Computed values

Compound	Space group	Case	experiment	Functional	Remark	Result
SnS2	Fd-3m	-2.4% uniaxial strain along [001]	unstrained SnS2 (P-3m1): highest zone-centre phonon = 339 cm⁻¹ (single crystal, room-temperature far-infrared reflectivity)	PBEsol	without LO-TO splitting	highest Γ-point phonon frequency 318 1/cm
Sr₂AlAsO₆	Fm3̄m	-	-	RPA@r2SCAN	doubtful: it includes the strain energy of another functional's geometry	E_f -2.79 eV atom⁻¹
MoCu₃Zn₂	P4/mmm	-	-	PBEsol	without LO-TO splitting	highest Γ-point phonon frequency 244 1/cm
Sc₄Ir₂Au	R3̄m	-	-	PBEsol	-	lowest optical-branch frequency at the BZ center (negative for an imaginary mode) 82.57 1/cm; basal-plane ρ_e-ph at 300 K 17.22 micro-ohm cm; ρ_ph(300 K) along c 18.87 micro-ohm cm; electron-phonon coupling constant λ 0.226; electron mean free path at 300 K 9.571 nm
NaSnIrH₆	P3m1	-	-	PBEsol	without LO-TO splitting	highest Γ-point phonon frequency 2010 1/cm
ordered Ba₀.₅Sr₀.₅CaSi	Pmn2₁	-	-	HSE06	-	calculated lowest direct band-gap energy E_dir 0.774 eV
Zr₂PdGa	P4/mmm	-	-	PBEsol	-	compression modulus 131 GPa
BaNb₂O₆ (barium metaniobate)	C2/m	-	-	LDA	-	conduction-band effective mass 0.99 m_0
NbMo7C4	P3m1	-	-	r2SCAN+D3(BJ)-ATM	-	E_f -0.19 eV atom⁻¹
ordered AgAlSe₁.₅Te₀.₅	C2	-	-	DD-r2SCANH	-	calculated lowest direct band-gap energy E_dir 2.552 eV
LaBrClI	Pm	+3.38% shear strain between [100] and [010]	-	r2SCAN+SOC	-	strain energy E_s 2.434 meV atom⁻¹; shear stress τ 0.712 GPa
ordered K₀.₅Li₀.₅BeP	P3̄m1	-	-	MS0	-	average volume per atom 17.1 A^3/atom
Pb2In2STe4	P-3m1	-	-	LDA (VWN)	-	DOS near E_F (about ±0.2 eV) 0.055 states/eV per atom
ordered Ga₀.₈Al₀.₂P₀.₈Sb₀.₂	Imm2	-	-	r2SCAN	-	lowest optical-branch frequency at the BZ center (negative for an imaginary mode) 68.81 1/cm
Zr₂AuZn	Cmmm	-	-	HSE06	-	lowest optical-branch frequency at the BZ center (negative for an imaginary mode) 83.83 1/cm
KClF₆	R3̄	+1.5% axial strain in the [112̄0] direction	-	HSE06+BSE	-	binding energy of the first direct exciton 2.800 eV; E_X (lowest bright state) 2.518 eV